{"compound": "Te2Se", "space_group": "R3m", "method": "r²SCAN+rVV10 and r²SCAN", "single-crystal elastic constant C11 [GPa]": 68.6, "single-crystal elastic constant C12 [GPa]": 22.0, "single-crystal elastic constant C13 [GPa]": 14.1, "single-crystal elastic constant C33 [GPa]": 32.2, "single-crystal elastic constant C44 [GPa]": 6.8, "single-crystal elastic constant C14 [GPa]": -1.5}
{"compound": "ZnNiSnF6", "space_group": "P312", "method": "r²SCAN+U and HSE06", "single-crystal elastic constant C11 [GPa]": 122, "single-crystal elastic constant C12 [GPa]": 73.9, "single-crystal elastic constant C13 [GPa]": 64.8, "single-crystal elastic constant C33 [GPa]": 82.8, "single-crystal elastic constant C44 [GPa]": 31.8, "single-crystal elastic constant C15 [GPa]": 11.0}
{"compound": "CaP", "space_group": "P-62m", "method": "DFT-r2SCAN", "single-crystal elastic constant C11 [GPa]": 106, "single-crystal elastic constant C12 [GPa]": 38.1, "single-crystal elastic constant C13 [GPa]": 26.9, "single-crystal elastic constant C33 [GPa]": 114, "single-crystal elastic constant C44 [GPa]": 35.7}
{"compound": "aluminium thiophosphate (AlPS4)", "space_group": "I-4, #82", "method": "DFT-r2SCAN", "single-crystal elastic constant C11 [GPa]": 49.6, "single-crystal elastic constant C12 [GPa]": 1.6, "single-crystal elastic constant C13 [GPa]": 25.5, "single-crystal elastic constant C33 [GPa]": 46.2, "single-crystal elastic constant C44 [GPa]": 29.5, "single-crystal elastic constant C66 [GPa]": 15.4}
{"compound": "CuNiP2O7", "space_group": "C2, #5", "method": "r²SCAN+U and HSE06", "single-crystal elastic constant C44 [GPa]": 73.3, "single-crystal elastic constant C55 [GPa]": 76.4, "single-crystal elastic constant C66 [GPa]": 34.3, "single-crystal elastic constant C15 [GPa]": 20.8, "single-crystal elastic constant C25 [GPa]": 32.2, "single-crystal elastic constant C35 [GPa]": 45.0}
{"compound": "Ba4Ga6O12S", "space_group": "I-43m, #217", "method": "DFT-r2SCAN", "single-crystal elastic constant C11 [GPa]": 103, "single-crystal elastic constant C12 [GPa]": 66.0, "single-crystal elastic constant C44 [GPa]": 33.1}
{"compound": "MgInGaSe4", "space_group": "I-4, #82", "method": "r²SCAN+rVV10 and r²SCAN", "single-crystal elastic constant C11 [GPa]": 49.2, "single-crystal elastic constant C12 [GPa]": 22.9, "single-crystal elastic constant C13 [GPa]": 32.4, "single-crystal elastic constant C33 [GPa]": 50.7, "single-crystal elastic constant C44 [GPa]": 28.0, "single-crystal elastic constant C66 [GPa]": 21.4}
{"compound": "CuScAs2O7", "space_group": "C2, #5", "method": "DFT-r2SCAN", "single-crystal elastic constant C46 [GPa]": -1.7}
{"compound": "SrCaCrNbO6", "space_group": "Pc", "method": "r²SCAN+U and HSE06", "single-crystal elastic constant C46 [GPa]": -0.8}
{"compound": "CaNbSi2O7", "space_group": "C2", "method": "r²SCAN and HSE06", "single-crystal elastic constant C46 [GPa]": 25.7}
{"compound": "monoclinic Cu2SiS3", "space_group": "Cc, #9", "method": "DFT-r2SCAN", "single-crystal elastic constant C46 [GPa]": -1.9}
{"compound": "ordered Hf0.5Zr0.5Se0.5S2.5", "space_group": "Pm, #6", "method": "r²SCAN+rVV10 and r²SCAN", "single-crystal elastic constant C44 [GPa]": 18.2, "single-crystal elastic constant C55 [GPa]": 7.5, "single-crystal elastic constant C66 [GPa]": 32.8, "single-crystal elastic constant C15 [GPa]": 0.1, "single-crystal elastic constant C25 [GPa]": 1.1, "single-crystal elastic constant C35 [GPa]": 2.1}
{"compound": "defect chalcopyrite cadmium selenogallate", "method": "r²SCAN+rVV10 and r²SCAN", "single-crystal elastic constant C11 [GPa]": 59.2, "single-crystal elastic constant C12 [GPa]": 26.7, "single-crystal elastic constant C13 [GPa]": 35.5, "single-crystal elastic constant C33 [GPa]": 57.7, "single-crystal elastic constant C44 [GPa]": 32.5, "single-crystal elastic constant C66 [GPa]": 27.0}
{"compound": "Cu2MnGeS4", "space_group": "I-42m, #121", "method": "r²SCAN and HSE06", "single-crystal elastic constant C11 [GPa]": 104, "single-crystal elastic constant C12 [GPa]": 70.8, "single-crystal elastic constant C13 [GPa]": 64.3, "single-crystal elastic constant C33 [GPa]": 101, "single-crystal elastic constant C44 [GPa]": 40.1, "single-crystal elastic constant C66 [GPa]": 43.7}
{"compound": "NiInGaF6", "space_group": "P312, #149", "method": "r²SCAN+U and HSE06", "single-crystal elastic constant C11 [GPa]": 85.5, "single-crystal elastic constant C12 [GPa]": 44.9, "single-crystal elastic constant C13 [GPa]": 27.5, "single-crystal elastic constant C33 [GPa]": 47.0, "single-crystal elastic constant C44 [GPa]": 10.2, "single-crystal elastic constant C15 [GPa]": 3.6}
{"compound": "InPS4", "space_group": "I-4", "method": "DFT-r2SCAN", "single-crystal elastic constant C11 [GPa]": 38.0, "single-crystal elastic constant C12 [GPa]": 5.1, "single-crystal elastic constant C13 [GPa]": 20.5, "single-crystal elastic constant C33 [GPa]": 34.8, "single-crystal elastic constant C44 [GPa]": 20.2, "single-crystal elastic constant C66 [GPa]": 12.3, "measured": "C11 = 43.8 GPa (Brillouin scattering), C12 = 9.02 GPa (Brillouin scattering), C13 = 26.6 GPa (Brillouin scattering), C33 = 40.7 GPa (Brillouin scattering), C44 = 22.8 GPa (Brillouin scattering), C66 = 13.6 GPa (Brillouin scattering)"}